[PBE+U] CrCs4SbO5 (Cm, monoclinic): lattice parameter along the a axis = 11.18 Å, unit-cell edge length b = 6.972 Å, c-axis lattice parameter = 8.398 Å, lattice angle β of the conventional cell = 101.0 degrees
[PET-MAD-S 1.6 (machine-learned potential)] SnAuCu (I4/mmm, tetragonal), (110) in-plane biaxial strain of -1.5%: elastic strain energy = 3.204 meV atom⁻¹, ⟨σ_∥⟩ (tension positive) = -1.923 GPa
[PBE+D3(BJ)] HfVSSe3 (Pm, monoclinic): average of the 6 shortest interatomic distances from the Hf site = 2.615 Å
[GGA-PBEsol] AlYSc2N4 (Cm, monoclinic) (remark: without LO-TO splitting): maximum zone-center phonon frequency (no LO-TO splitting) = 643 cm^-1
[r²SCAN+rVV10] HgZnOSe (P3m1): calculated energy band gap = 0.00 eV
[PBE+U] Cr8Co3MgO16 (P-4m2, tetragonal): magnetic moment per atom = 0.54 Bohr magnetons per atom
[r²SCAN] CdMnS2 (P-3m1) (remark: not the ground state): largest on-site spin moment = 4.432 μ_B
[MACE-MPA-0+D3(BJ) (machine-learned potential)] Zn6MgO7 (C2/m, monoclinic): polycrystalline shear modulus in the Voigt-Reuss-Hill approximation = 75.91 GPa, aggregate Young's modulus Y (VRH) = 200.7 GPa, ν (Hill average) = 0.322, longitudinal wave velocity of the polycrystalline aggregate = 6.750 km s⁻¹, transverse acoustic velocity v_T in polycrystalline form = 3.458 km s⁻¹, Debye temperature from elastic constants = 537.5 K
[PBE+U] Sb2Ti2V2O11 (C2/m, monoclinic): formation energy from the elements = -2.55 eV/atom
[LDA] LiBTe2 (P3m1, trigonal): ρ_calc = 5.123 g/cm3, average nearest-neighbor distance ⟨d_NN⟩ = 2.304 Å, lattice parameter along the a axis = 3.796 Å, c-axis lattice parameter = 7.088 Å, mean distance between the Te site and its first-shell neighbors = 2.323 Å
[LDA] willemite-II trisilicon tetranitride: calculated direct gap E_g,dir = 4.143 eV; vs measured: Si3N4 (c (cubic), Fd-3m): band gap = 4.8 eV
[WC] Zr2CaSrO6 (P4/mmm, tetragonal): electron band mass = 0.49 m0
[GGA-PBE] Rh3Pb2Te2 (R-3m): density of states N(E) averaged over approximately E_F ± 0.2 eV = 0.484 states/eV per atom
[GGA-PBE] Ge2ZrTiO8 (P2), -0.75% biaxial strain in the (001) plane: calculated energy band gap = 2.51 eV
[GGA-PBE] TiHfPb2O6 (Pmm2, orthorhombic): lattice parameter along the a axis = 4.060 Å, unit-cell edge length b = 8.015 Å, c-axis lattice parameter = 4.303 Å, ρ_calc = 8.738 g/cm3, average nearest-neighbor distance ⟨d_NN⟩ = 2.052 Å, shortest O–neighbor distance in the first coordination shell = 1.758 Å
[GGA-PBE] cinnabar-type CdTe (P3121), -1.5% biaxial strain in the (10-10) plane: mean atomic volume = 31.5 Å³ per atom; vs measured: unstrained CdTe (F-43m): volume = 34.01 Å³/atom (diffraction)